Computed values

cubic cesium lead fluoride (space group Pm-3m, No. 221) by PBEsol -> crystal density 5.936 g/cm3, mean nearest-neighbour (NN) spacing 2.603 Å, cell length a 4.807 Å, avg. NN distance at the F site (2 neighbors) 2.404 Å [measured: density 6 g/cm³, a = 4.803 Å (298 K, neutron powder diffraction)]